[evGW0 from r2SCAN] chalcopyrite silver gallium telluride: least direct gap by evGW0 = 1.53 eV [measured: band gap 1.15 eV]
[evGW0 from r2SCAN] orthorhombic ScInS3 (Cmc21): least direct gap by evGW0 = 3.49 eV